First-principles data

Crystal & Space group & System & Functional & Remark & Result & observed \\
\hline
amorphous In-Ga-Zn oxide (In:Ga:Zn = 2:1:1) & - & Zn atom (bonded to 5 O; to 4 O without the defect; 2.67 Å from the defect) at interstitial H (charge -1; as H on metal; nearest metals Zn at 1.7 Å, In at 1.9 Å, In at 2.6 Å, Zn at 2.7 Å and In at 3.0 Å) & HSE06 on r²SCAN geometries & such values missed their lab check; a learned potential made the glass; usually not the lowest form at this charge & QCC C_Q for Zn-67 -23.6 MHz & - \\
[Al(C$_4$H$_3$O$_6$)(H$_2$O)$_3$](aq) & - & octahedral, singlet, ligand bound by 1 alcohol O and 2 carboxyl O, protonated at alcohol O; ligand, in any protonation state: L-tartrate & ωB97M-V/SMD//B3LYP-D4 with no outer waters & - & HOMO energy level (E$_{HOMO}$) -9.451 eV; LUMO energy (may be a diffuse state) 0.533 eV; continuum solvation energy -306.6 kJ mol⁻¹; total dipole moment 24.23 D & - \\
NH adsorbed on bare anatase TiO2(101) & - & coverage 0.86 per nm², intact & rev-vdW-DF2//r²SCAN+rVV10 & not checked against measurements; a bond of the surface opens & electronic adsorption energy ΔE$_{ads}$, exothermic negative -2.08 eV & - \\
cubic TiC & - & - & rev-vdW-DF2 & - & mean atomic volume 10.1 Å³/atom & volume 10.13 Å³/atom (diffraction) \\
gaseous NbH & - & name: niobium monohydride & ωB97M-V//ωB97X-D3(BJ) & a ground state's spin is unsure & energy change of the anion on relaxation from the neutral geometry 0.00 eV & - \\
an extra Rh atom in hydrogenated amorphous silicon nitride (SiN:H) with 20% H & - & charge 0, mean over cells' lowest sites & r²SCAN+rVV10 on r²SCAN geometries & not checked against measurements; the glass is a bond-switching model; the glass settled further in some cells; the guest binds to a flaw of the glass in some cells & E$_{sol}$ (ref. bulk Rh) 1.60 eV; solution energy with a gas-phase Rh atom as reference -4.19 eV & - \\
the gas-phase dissociative electron attachment e⁻ + SbHCl → SbCl⁻ + H & - & - & CCSD(T)//ωB97X-D3(BJ) & not checked against measurements & thermochemical threshold at 0 K 0.97 eV & - \\
gaseous LaBr2⁻ & - & singlet, anion of: lanthanum dibromide & ωB97X-D3(BJ) & - & ZPE correction 0.028 eV & - \\
AbA-BcB-AbA-stacked 3-layer MoS$_2$ & - & stacking written from the bottom layer up, anion sites capitalized & rev-vdW-DF2 & not checked against measurements & Δz between the facing atomic planes of layers 1 and 2 (bottom layer = 1) 3.017 Å; Δz between the facing atomic planes of layers 2 and 3 (bottom layer = 1) 3.017 Å & - \\
Ca/Si co-substituted wurtzite AlN with cation-site fractions of 16.7% Ca and 16.7% Si & - & film orientation (0001), -2% biaxial strain, Al$_{32}$Ca$_8$Si$_8$N$_{48}$ simulation cell, one quasi-random structure & DFT-LDA & the same calculation in HSE06 missed its lab check & theoretical E$_g$ (counting any defect levels) 2.70 eV & - \\
Rh & Fm-3m & pair of C atoms occupying interstitial sites, cell with 108 lattice sites, solute–solute distance 4.07 Å, 1 bridging host atom, both C atoms 6-fold coordinated to Rh & RPBE on rescaled r²SCAN geometries & not checked against measurements & E$_b$ (positive if bound) -0.266 eV & - \\
methylated a-SiO$_2$ (SiOCH model) with 2.8 Si-CH$_3$ and 1.4 OH per nm² & - & bis(2,4-dimethylpentadienyl)ruthenium adsorbed, slab cell with a surface area of 1.45 nm² & ωB97M-V//r²SCAN+rVV10 & not checked against measurements; one patch of a glass that a learned potential made; the slab may have a lower form & E$_{ads}$ of the molecule (negative = bound) -1.08 eV & - \\
otherwise H-saturated 2×1 Si$_{0.5}$Ge$_{0.5}$(001) surface & - & band of the rock of SiH3 bonded to Si (mixed with the motion of the slab's own bonds; 4 modes per cell) at the reacting site after the step Si2H6(g) → SiH3* + SiH3* (at the two atoms of one dimer (bare Si and bare Si)), A$_{cell}$ = 2.5 nm² & r²SCAN+rVV10 & the product may have lower forms & ω$_{harm}$ (intensity-weighted mean) 516 cm^-1; harmonic frequency with H replaced by D 409 cm^-1 & - \\
rutile TiO$_2$ supercell (8 formula units) with 1 Al and 1 Ta substituting for Ti atoms & - & most energetically favorable configuration examined, (101) film epitaxially constrained to the RuO$_2$ lattice, symmetry P1, ideal rutile parent-cell axes & DFT-LDA & not checked against measurements; for one orientation of the dopants & lattice constant a 4.576 Å; unit-cell edge length b 4.430 Å; lattice constant c 2.940 Å; V/Z 29.79 Å³; maximum lattice angle deviation from 90° 1.0 degrees & - \\
alpha-Al$_2$O$_3$ & R-3c & interstitial cobalt, total spin moment of 0 μB in the -1 charge state and 1 μB in the -2 charge state & DD-r²SCAN & a lower electronic state was found; the carrier changes its orbital on the way; one vibration describes it poorly; from an extrapolated curve; such barriers missed their lab check, and real ones can be far lower & classical electron trapping barrier from configuration-coordinate potential energy curves, defect charge -1 before capture 0.54 eV; Marcus barrier for electron capture in charge state -1 0.25 eV; Marcus-theory energy barrier to hole capture, initial charge -2 2.15 eV & - \\
first transition state in the aqueous cleavage of the Si-F bond of Si(OH)3-F by OH⁻ & - & 3 further explicit waters, etchant at 1 mol/L, associative path; at this point: Si-O forms and 2 H transfers & B3LYP-D4/C-PCM & - & internuclear distance of the scissile Si–F bond to the leaving group 1.668 Å; imaginary frequency (absolute value) 210 cm^-1; incipient Si–O bond length 2.138 Å; ∠(incoming group···central atom–leaving group) 176 degrees & - \\
MnP-type PdSi & Pnma & r2SCAN structure, axes b < a < c & GGA-PBEsol & - & ρλ along the a axis at constant λ 11.2 ×10⁻¹⁶ Ω m²; ρλ along the b axis at constant λ 15.1 ×10⁻¹⁶ Ω m²; c-axis ρ₀λ figure of merit in the constant-mean-free-path approximation 16.4 ×10⁻¹⁶ Ω m²; resistivity-mean free path product ρλ in the constant-λ approximation (from the orientationally averaged conductivity) 13.9 ×10⁻¹⁶ Ω m² & - \\
Mo(NH$_2$)I$_3$* dissociation to Mo(NH)I$_3$* and H* on the Mo/N termination of β-Mo$_2$N(001) & - & - & harmonic transition-state theory on RPBE//rev-vdW-DF2 & the program warned about an electronic state & 300 °C reverse rate constant per site at unit coverages, log10(k/s⁻¹) 1.8 & - \\
monoclinic HfO$_2$ & P2$_1$/c & interstitial iridium, total spin moment of 1 μB in the +2 charge state and 0 μB in the +1 charge state & r²SCAN & the host also self-traps holes; from an extrapolated curve; such barriers missed their lab check, and real ones can be far lower & classical barrier for hole capture at charge state +1 (configuration-coordinate diagram) 0.18 eV & - \\
V$_2$P & Pnma & - & optB88-vdW//rev-vdW-DF2 & not checked against measurements & ΔG$_f$(200 °C) in the harmonic approximation, relative to solid V and black P -0.722 eV atom⁻¹; ΔG$_f$(300 °C) in the harmonic approximation, relative to solid V and black P -0.715 eV atom⁻¹; ΔG$_f$(400 °C) in the harmonic approximation, relative to solid V and black P -0.708 eV atom⁻¹ & - \\
lead-doped ZrO$_2$, antipolar orthorhombic phase (Pbca), 9.38% of cation sites doped, 4.69% of oxygen sites vacant as compensation & - & zero external stress, random alloy modelled by one Zr$_{29}$Pb$_3$O$_{61}$ SQS & HSE06 on r²SCAN+rVV10 geometries & not checked against measurements & theoretical E$_g$ (counting any defect levels) 3.92 eV & - \\
Zr & P6$_3$/mmc & vacancy-assisted titanium migration, substitutional on the Zr site, paired with V_Zr & PBEsol on r²SCAN geometries & not checked against measurements & migration barrier within the (001) plane 0.82 eV; E$_m$ (3D), upper bound 0.92 eV; E$_{saddle}$,max (solute hops) − E$_{min}$ (solute–vacancy pair) 0.82 eV; binding energy of the solute–vacancy pair (positive values mean binding) 0.01 eV & - \\
otherwise Cl-covered Si(001)-2×1 with rebonded SB steps & - & reaction Cl* + H* → HCl(g) (recombinative desorption) at two neighbouring rebonded atoms at a step's foot (Si-Cl and Si-H), 4.73 nm² cell & RPBE//r²SCAN+rVV10 & r2SCAN+rVV10 missed its lab check on barriers; the saddle may be that of another motion & E$_a$ 2.71 eV; energy barrier of the reverse surface reaction, from adsorbed products 0.04 eV; energetic span δE, max(E$_j$ − E$_i$) with state j after state i, desorption included 2.71 eV & - \\
amorphous In-Ga-Zn oxide (In:Ga:Zn = 1:3:2) & - & O atom (bonded to 2 In, 1 Ga and 1 Zn; 3.24 Å from the defect) at an O vacancy holding one H (charge +1; as H on metal; the missing O was bonded to 2 In, 1 Ga and 1 Zn; nearest metals Ga at 1.7 Å, In at 2.1 Å, In at 2.6 Å, Zn at 2.6 Å and Ga at 3.7 Å) & LAK on r²SCAN geometries & such values missed their lab check; a learned potential made the glass & nuclear quadrupole coupling constant C_Q of ¹⁷O -2.77 MHz & - \\
bare Cu(111) & - & RuO4 adsorbed on a full inhibitor layer of trichloro(propyl)silane (bound by Si(nPr)Cl3 → SiC3H7Cl2* + Cl*; 2.0 per nm²), less one molecule per cell,, 1.48 nm² cell, gas at 10 Pa & transition-state theory on optB88-vdW//r²SCAN+rVV10 & not checked against measurements; with estimated vibrations & common logarithm of the fraction of sites occupied by the intact molecule at equilibrium at 250 °C, disregarding reactions 0.0 & - \\
the aqueous cleavage of the Si-O bond of Si(OH)-O at a bridgehead of the cage Si(OSiH2O)3SiH (a cluster model of SiO2) by HF2⁻ & - & 3 further explicit waters, etchant at 1 mol/L, associative path & LC-ωPBE-D3(BJ)/SMD//B3LYP-D4 & this method missed its lab check & G$_{rel}$ of the reactant complex (RC) at 25 °C, with the infinitely separated reactants set to zero 22.0 kJ mol⁻¹; ΔG of TS1 for Si-F bond formation at 25 °C with respect to the separate reactants 52.4 kJ mol⁻¹; free energy of the adduct intermediate relative to the isolated reactants at 25 °C 36.7 kJ mol⁻¹; Gibbs free energy ΔG at 25 °C of the second transition state, in which the Si–O bond breaks and H is transferred, referenced to infinitely separated reactants 43.6 kJ mol⁻¹; Gibbs free energy of the product complex relative to the separated reactants at 25 °C 12.4 kJ mol⁻¹ & - \\
F on O's site in a stack of orthorhombic Hf0.5Zr0.5O2 between W(001) electrodes with 6.0 more O per nm² & - & 1.9 Å from the electrode's outer plane at interface 2, at a site bonded to 1 Hf + 2 W, 7.5×10¹³ per cm² & LAK & one site in one model & number of electrons donated to the metal gate by the defect, Bader partitioning 0.51; Bader charge of the F atom -0.83 e & - \\
amorphous oxide of Ga and Zn in the atomic ratio 1:2 & - & O atom (bonded to 1 Ga and 3 Zn; 3.27 Å from the defect) at an O vacancy holding one H (charge +1; as H on metal; the missing O was bonded to 4 Zn; nearest metals Zn at 1.8 Å, Zn at 2.0 Å, Zn at 2.5 Å, Zn at 3.0 Å and Ga at 3.0 Å) & LAK on r²SCAN geometries & such values missed their lab check; a learned potential made the glass & nuclear quadrupole coupling constant C_Q of ¹⁷O 2.82 MHz & - \\
W(110) (clean surface) & - & reaction [S]* + Ru(EtCp)2 → EtCp* + [S]Ru(EtCp)* (Ru(EtCp)2 = bis(ethylcyclopentadienyl)ruthenium) at a full inhibitor layer of butanethiol (bound by BuSH → C4H9* + S* + ½ H2; 2.7 per nm²), 1.48 nm² supercell, gas pressure 10 Pa & transition-state theory on r²SCAN+rVV10 & not checked against measurements; a product has no bond to the surface, and might desorb; an unconfirmed saddle; the product can fall back, so it assumes a further step that takes 1 s; the separated products may be too high; with estimated vibrations & lg(r$_{net}$ / s⁻¹) per site, competing pathways excluded, T = 150 °C -30.8; lg(r$_{net}$ / s⁻¹) per site, competing pathways excluded, T = 250 °C -27.8; lg(r$_{net}$ / s⁻¹) per site, competing pathways excluded, T = 350 °C -25.7 & - \\
TiN & Fm-3m & W dissolved, chemical potentials bounded by the elemental phases or spontaneous vacancy formation, competing compounds not considered & PBEsol on r²SCAN geometries & not checked against measurements & equilibrium E$_a$ for interstitial diffusion from the ground-state site, Ti-rich 10.59 eV; equilibrium E$_a$ for interstitial diffusion from the ground-state site, N-rich 13.13 eV & - \\
CHCHCHC* → CCHCHC* + H* on Mo(110) & - & - & r²SCAN+rVV10//rev-vdW-DF2 & the same calculation in rev-vdW-DF2 missed its lab check & E$_{TS}$ − E$_{IS}$, with the adsorbed reactant as initial state 0.66 eV & - \\
pair of bare Ru(0001) and, as its reference, amorphous Al$_2$O$_3$ with 7.2 OH/nm² & - & initial uptake of (benzene)(1,3-cyclohexadiene)ruthenium with no inhibitor, precursor supplied at 10 Pa & transition-state theory on optB88-vdW//r²SCAN+rVV10 (no better than guessing on published processes) & r2SCAN+rVV10 missed its lab check on sticking probabilities; first steps on ideal surfaces, not a film's selectivity; one patch of a glass that a learned potential made; the limits are for a further step that takes 1 s or no time; the slab has a lower form; this approach missed its lab check on selectivity; uptake on Al2O3 may be too low; uptake on Ru(0001) may be too high & lower bound on the uptake rate on Ru(0001) relative to that on Al$_2$O$_3$ at 150 °C, as log10 4.5; lower bound on the uptake rate on Ru(0001) relative to that on Al$_2$O$_3$ at 250 °C, as log10 4.9; lower bound on the uptake rate on Ru(0001) relative to that on Al$_2$O$_3$ at 350 °C, as log10 5.1; upper limit of log10(R_Ru(0001)/R_Al$_2$O$_3$) for uptake at 150 °C 8.6; upper limit of log10(R_Ru(0001)/R_Al$_2$O$_3$) for uptake at 250 °C 10.6; upper limit of log10(R_Ru(0001)/R_Al$_2$O$_3$) for uptake at 350 °C 12.0 & - \\